Simulation summary

| compound | symmetry | case | method | remark | result | experimental value |
|---|---|---|---|---|---|---|
| BeTc₅Si₂(411) surface | I4/mcm, tetragonal | - | DFT (r2SCAN) | - | specific surface energy 2.7 J m-2 | - |
| Mg3Ti5N8 | R-3m | - | DFT (r2SCAN) | - | calculated energy band gap 0.0 eV | - |
| AlB2-type tantalum diboride | P6/mmm, hexagonal | - | r2SCAN, from the Fermi surface | - | average unscreened plasma frequency 9.45 eV | - |
| NiAs-type platinum monobismuthide | P6₃/mmc, hexagonal | - | DFT (r2SCAN) | - | G-modulus 32 GPa; E 89 GPa | - |
| CuLi₃S₈ | R-3, rhombohedral | - | r2SCAN, from the Fermi surface | - | average unscreened plasma frequency 3.21 eV | - |
| tetragonal pentamolybdenum trisilicide | I4/mcm, tetragonal | - | DFT (PBEsol) | - | mean atomic volume 14 Å³/atom | volume = 14.17 Å³/atom (diffraction) |
| GeSiAs2 | R3m | - | r2SCAN+rVV10 | - | calculated smallest valence-to-conduction band separation at the same k-point 1.13 eV | - |
| lithium vanadium disulfide | R3m, rhombohedral | temperature: 300 | Boltzmann equation in the hybrid HSE06 | without scattering by spins | mean phonon thermal conductivity at 300 K from Boltzmann transport with the HSE06 hybrid functional 8.09 W/m-K; κ_L along the lowest-κ direction at 300 K (HSE06, BTE) 1.98 W/m-K; HSE06 Boltzmann-transport lattice thermal conductivity anisotropy (highest/lowest direction) at 300 K 5.61 | - |
| chalcopyrite magnesium silicon arsenide | - | - | DFT (r2SCAN) | - | r2SCAN full-QHA average linear CTE at 300 K 5.1 10⁻⁶/K; r²SCAN fraction of the positive part of CTE(300 K) compensated by modes with γ_i < 0 21 %; minimum principal CTE α_min at 300 K (r2SCAN) -2.8 10⁻⁶/K; highest linear thermal expansivity over all directions at 300 K from r2SCAN 8.9 10⁻⁶/K; lowest axial thermal expansivity at 300 K from DFT with the r2SCAN functional -2.8 10⁻⁶/K | - |
| AlCs₃Sb₂ | P2₁/c, monoclinic | - | r2SCAN+rVV10 | - | volumetric mass density 4.14 g/cc; energy above the convex hull of competing phases 24 meV/atom; cohesive energy per atom 2.53 eV per atom | - |
| NaC₆ | R3m, rhombohedral | - | DFT (r2SCAN) | - | volumetric mass density 2.12 g/cc; energy above the convex hull of competing phases 42 meV/atom; cohesive energy per atom 6.64 eV per atom; N(E_F) 0.25 per eV per atom | - |
| Ba7Cd2Zn4Hf4O21 | I-4m2 | - | DFT (r2SCAN) | - | G-modulus 36 GPa; E 95 GPa | - |
| Al₄OsMo₂B₂ | Cmmm, orthorhombic | - | DFT (r2SCAN) | - | bulk modulus 218 GPa | - |
| FeMgF₄ | Cmmm, orthorhombic | - | r2SCAN+U | - | volumetric mass density 3.73 g/cc; energy above the convex hull of competing phases 13 meV/atom | - |
| RhGaCu₂O₄ | P-3m1, trigonal | temperature: 300 | hybrid DFT (HSE06) | - | lattice thermal conductivity (LTC) along the highest-LTC direction, HSE06-BTE, 300 K 47.37 W/m-K; directionally averaged lattice thermal conductivity κ_L of the isotopically pure crystal at 300 K from the HSE06 phonon BTE 40.13 W/m-K; Γ_4ph/Γ_total of heat-carrying modes (300 K, BTE, HSE06) 8.4 %; κ-weighted median phonon MFP (HSE06, BTE, 300 K) 142.4 nm; κ_L along a at 300 K (HSE06, BTE) 35.27 W/m-K; lattice thermal conductivity along the b axis at 300 K from the Boltzmann transport equation with HSE06 35.27 W/m-K | - |
| GaZnLi | Pnma, orthorhombic | - | DFT (r2SCAN) | - | volumetric mass density 5.38 g/cc; cohesive energy per atom 2.18 eV per atom; N(E_F) 0.125 per eV per atom | - |
| PtCuO₂ | Pmna, orthorhombic | temperature: 300, grain: 50 | Boltzmann equation in PET-OMat, on a structure that the potential relaxed and DFT didn't | - | MLIP-BTE ⟨κ_lat⟩ at 300 K 25.80 W/m-K; κ_ph at 300 K along the most thermally conductive direction, from the BTE using a machine learning potential (MLP) 32.95 W/m-K; lowest principal lattice thermal conductivity (LTC) at 300 K from a phonon BTE calculation with a machine learning potential (MLP) 18.32 W/m-K; highest-to-lowest directional ratio of lattice thermal conductivity κ_l at 300 K obtained by solving the BTE with a machine learning potential (MLP) 1.80; κ_L,avg (300 K, isotopically pure, BTE, MLIP) 26.21 W/m-K; average phonon broadening relative to mode frequency at 300 K from the BTE with a machine-learning force field 1.15 % | - |
| HfGe | Pnma, orthorhombic | - | DFT (r2SCAN) | - | mean atomic volume 18 Å³/atom | - |
| LiAlO2 | I41/amd | - | DFT (r2SCAN) | - | formation enthalpy -2.9 eV per atom | LiAlO2 (phase not stated): formation enthalpy = -1188.7 kJ/mol (298 K) |
| SnBi₂S₄ | P6₃mc, hexagonal | wavelength: 940, thickness: 800, diameter: 10, bias: 2.8, gap: HSE06, bands: hse06 | HSE06, with r2SCAN's spin-orbit correction | - | calculated photodiode band gap 0.64 eV | - |
| titanyl nitrate | P2₁/m, monoclinic | - | r2SCAN+rVV10 | - | mean atomic volume 12 Å³/atom | - |
| MgSn2WO6 | R3 | (0001) surface | DFT (r2SCAN) | - | specific surface energy 0.0 J m-2 | - |
| InV3O9 | P21/m | temperature: 300 | hybrid DFT (HSE06) | - | lattice thermal conductivity (LTC) along the highest-LTC direction, HSE06-BTE, 300 K 7.35 W/m-K; directionally averaged lattice thermal conductivity κ_L of the isotopically pure crystal at 300 K from the HSE06 phonon BTE 4.52 W/m-K; Γ_4ph/Γ_total of heat-carrying modes (300 K, BTE, HSE06) 11.1 %; κ-weighted median phonon MFP (HSE06, BTE, 300 K) 14.2 nm; κ_L along a at 300 K (HSE06, BTE) 2.99 W/m-K; lattice thermal conductivity along the b axis at 300 K from the Boltzmann transport equation with HSE06 7.35 W/m-K | - |
| Re₂PdO₈ | Fddd, orthorhombic | - | hybrid DFT (HSE06) | - | calculated energy band gap 3.1 eV | - |